Calculated properties

Q: What does DFT-PBE give for rocksalt EuS (remark: without LO-TO splitting)?
A: The highest zone-center phonon is 196 cm-1.
When it is measured, the zone-centre TO phonon is 186.5 cm⁻¹ (cubic, 2 K, IR measurement).

Q: What does DFT-r2SCAN give for orthorhombic CrC6O6 [No. 62]?
A: The cohesive energy is 5.86 eV per atom.

Task: estimate the DFT (LDA) result for BaMn2Sb2 [I4/mmm].
Answer: lattice constant a 4.215 Å and lattice constant c 13.457 Å
Experiment gives BaMn2Sb2 (I4/mmm) a = 4.397, c = 14.33 Å (tetragonal ThCr2Si2-type, single crystal, 300 K, single-crystal XRD).

Q: What does HSEsol give for scheelite HfGeO4?
A: The lattice constant a is 4.821 Å and the lattice constant c is 10.410 Å.
Measurements on it find a = 4.862 Å (scheelite, X-ray diffraction).

Q: What does DFT-r2SCAN give for Sr2YTaO6 [P21/c]?
A: The electronic permittivity is 4.04.

Task: estimate the DFT-HSE06 result for InSb2Se4Br [C2/m].
Answer: lattice constant a 21.498 Å, lattice constant b 4.008 Å, lattice constant c 12.514 Å and cell angle β 120.49 degrees
Measurements on it find a = 20.772, b = 4.002, c = 11.939 Å (293 K, X-ray diffraction, on the paper's own axes).

Q: What does DFT-PBEsol give for hexagonal cerium cobalt boride CeCo3B2 [No. 191]?
A: The formation energy is -0.54 eV/atom.

Task: estimate the rVV10 result for zircon-type HoVO4.
Answer: lattice constant a 7.161 Å and lattice constant c 6.335 Å
As measured, it has a = 7.121, c = 6.293 Å.

Q: What does RPBE, Reuss's bound, as under hydrostatic pressure give for MnSiO3 [P21/c]?
A: The bulk modulus is 109 GPa.
Experiment gives it a bulk modulus of 102 GPa (clinopyroxene P21/c).

Q: What does DFT-HSE06 give for rhombohedral MnPSe3 [No. 148]?
A: The spin moment of Mn is 4.51 μB.
Experimentally, it has an ordered moment of 3.6 μB (for Mn, 1.5 K, neutron powder diffraction).

Task: estimate the BLYP result for schreibersite (Fe3P).
Answer: elastic constant C33 226 GPa, elastic constant C44 69.6 GPa and elastic constant C66 71.3 GPa

Q: What does PBE0 give for Bi2WO6 [Pca21] (on the r2SCAN structure)?
A: The computed band gap is 4.11 eV.

Task: estimate the DFT-PBEsol result for Li2In2GeS6 [Cc].
Answer: computed band gap 1.91 eV
As measured, it has a band gap of 3.45 eV.

Q: What does MS2 give for MgZn2-type ScFe2?
A: The spin moment of Sc is 0.39 μB and the spin moment of Fe is 1.90 μB.

Task: estimate the revTPSS result for D024 TiNi3.
Answer: lattice constant a 5.035 Å and lattice constant c 8.206 Å
In experiments on it, a = 5.11, c = 8.33 Å (DO24).

Q: What does PBE0 give for Cr7C3 [Pnma]?
A: The spin moment of Cr is 2.99 μB.

Q: What does DFT-PBEsol give for monoclinic copper tin sulfide Cu2SnS3 [No. 9]?
A: The formation energy is -0.36 eV/atom.
In the lab, Cu2SnS3 (Cc) shows a formation enthalpy of -264 kJ/mol (from its formation enthalpy from sulphides).

Q: What does r²SCAN+D4 give for monoclinic bismuth cadmium sulfide Bi2CdS4 [No. 12]?
A: The lattice constant a is 13.056 Å, the lattice constant b is 3.978 Å, the lattice constant c is 14.739 Å and the cell angle β is 116.18 degrees.
When it is measured, a = 13.12, b = 3.986, c = 14.623 Å (single crystal, 296.2 K, single-crystal X-ray diffraction, on the paper's own axes).

Task: estimate the optB86b-vdW result for antifluorite Mg2Sn [No. 225].
Answer: isotropic shear modulus 29.8 GPa, isotropic Young's modulus 72.6 GPa, isotropic Poisson's ratio 0.216, elastic constant C11 76.2 GPa, elastic constant C12 25.8 GPa and elastic constant C13 25.8 GPa
Experiment gives it a shear modulus of 34.2 GPa (single crystal, isotropic average of measured single-crystal elastic constants), a C11 of 82 GPa and a C12 of 20.8 GPa.

Q: What does r²SCAN+D4 give for rhombohedral chromium fluoride CrF3 [No. 167] (remark: in its own antiferromagnetic order)?
A: The magnetic moment is 0.00 μB/atom.

Task: estimate the PBE0 result for tetragonal Ba3InS4Cl [No. 140].
Answer: computed band gap 4.61 eV

Task: estimate the optB88-vdW result for monoclinic Pb2VO2(SeO3)2Cl [No. 4].
Answer: formation energy -1.51 eV/atom

Task: estimate the DFT-r2SCAN result for MgAl2O4 spinel [No. 227] (remark: the highest polar mode's).
Answer: TO phonon at Γ 675 cm⁻¹

Q: What does r²SCAN+rVV10 give for BeAlSiO4(OH) [P21/c]?
A: The lattice constant a is 4.622 Å, the lattice constant b is 14.281 Å, the lattice constant c is 4.769 Å and the cell angle β is 100.22 degrees.
When it is measured, c = 4.633 Å (euclase, monoclinic, single crystal, 300 K, P21/a setting, single-crystal XRD, on the paper's own axes).

Q: What does r²SCANh give for monoclinic Rb2Zn3(SeO3)4 [No. 14] (using the r²SCAN-relaxed structure)?
A: The computed band gap is 5.41 eV.

Q: What does revPBE+D3 give for wolframite-type MgMoO4 [P2/c]?
A: The volume is 11.0 Å³/atom.
Measurements on MgMoO4 (C2/m) find a volume of 13.23 Å³/atom (293 K, diffraction).

Task: estimate the DFT-r2SCAN result for monoclinic lead chromium oxide PbCrO4 [No. 14].
Answer: formation energy -1.77 eV/atom
As measured, it has a formation enthalpy of -910 kJ/mol (298 K).

Q: What does r²SCAN+D4 give for RuSe2 [Pa-3]?
A: The formation energy is -0.56 eV/atom.
In the lab, it shows a formation enthalpy of -161.5 kJ/mol (pyrite type, 298 K).

Task: estimate the AM05 result for monoclinic GdCd4O(BO3)3 [No. 8].
Answer: magnetic moment 0.39 μB/atom

Q: What does RPBE give for CuSO4·5H2O [P-1] (remark: it relaxed far from the starting structure)?
A: The computed least direct gap is 0.66 eV.

Q: What does evGW0 give for orthorhombic CsPbI2Br [No. 62] (geometry from r2SCAN plus rVV10 nonlocal correlation)?
A: The computed band gap is 3.36 eV.

Task: estimate the r²SCAN+D4 result for kieserite-type FeSO4·H2O (remark: in its own antiferromagnetic order).
Answer: magnetic moment 0.00 μB/atom